Computed values

Formula & Symmetry & Theory & Remark & Volume [Å³ per atom] & experiment \\
\hline
Fr2Na3LiP2 & Pm & hybrid DFT (HSE06) & - & 31.1 & - \\
Sc$_{2}$BiTe & C2/m, No. 12 & hybrid DFT (HSE06) & - & 26.0 & - \\
TaMoN2 & P2 & DFT (r2SCAN) & - & 10.4 & - \\
W$_{2}$Cu$_{5}$Pt$_{7}$Ni$_{2}$ & I$\bar{4}$2m, No. 121 & EAM (force field) & doubtful: it relaxed to a cell whose proportions differ from the given one's by over 8% & 13.5 & - \\
KNaO & Cmmm, No. 65 & DFT (r2SCAN) & - & 20.6 & - \\
NiAg$_{2}$Cu$_{4}$ & I4mm, No. 107 & r2SCAN+rVV10 & - & 12.8 & - \\
Ga$_{4}$SeS$_{3}$ & C2/m, No. 12 & PET-OMat-S+D3(BJ) (machine-learned potential) & - & 22.3 & - \\
Ru$_{3}$Pd$_{3}$Al$_{5}$Ga & Cmm2, No. 35 & DFT (PBEsol) & - & 13.6 & - \\
ZnSe & Pmmn & hybrid DFT (HSE06) & - & 25.2 & ZnSe (F-43m): volume = 22.76 Å³/atom (diffraction) \\
SrMgPd & Pnma, No. 62 & PET-MAD-S 1.6 (machine-learned potential) & - & 25.0 & - \\
cubic antiperovskite Ca$_{3}$SiO & - & DFT (r2SCAN) & - & 20.9 & Ca3SiO (Pnma): volume = 20.98 Å³/atom (diffraction) \\
AlIn$_{2}$Sb$_{3}$ & Imm2, No. 44 & DFT (PBEsol) & - & 25.7 & - \\
La$_{4}$Cu$_{8}$Ge$_{2}$Sb$_{5}$P & I$\bar{4}$2m, No. 121 & hybrid DFT (HSE06) & - & 20.5 & - \\
Sc3GaO & Cmcm & DFT (r2SCAN) & - & 16.7 & - \\
Ta3MoW4B4 & Amm2 & DFT (r2SCAN) & - & 12.7 & - \\
SrYLuF$_{8}$ & C2, No. 5 & PET-MAD-S 1.6 (machine-learned potential) & - & 12.9 & - \\
Mo$_{3}$S$_{5}$Te & Cm, No. 8 & rVV10 & - & 20.0 & - \\
monoclinic germanium dioxide & - & PET-OMAD-S (machine-learned potential) & - & 9.3 & GeO2 (P42/mnm): volume = 9.23 Å³/atom (diffraction) \\
Sb2TeSeBr2 & Pm & HSE06+D3 & - & 32.0 & - \\
Pb$_{2}$Mg$_{2}$As$_{2}$O$_{8}$ClF & C2, No. 5 & DFT (r2SCAN) & - & 14.5 & - \\
CoPt$_{2}$ & Cmcm, No. 63 & DFT (PBEsol) & - & 13.7 & - \\
MnFe3PdNi5 & Pmm2 & DFT (PBEsol) & - & 11.3 & - \\
HgZnSe$_{2}$ & I$\bar{4}$2d, No. 122 & MACE-MPA-0 (machine-learned potential) & - & 27.0 & - \\
BaCa$_{2}$Ni$_{3}$Sn$_{3}$Ge$_{6}$ & Fmm2, No. 42 & DFT (PBEsol) & - & 20.3 & - \\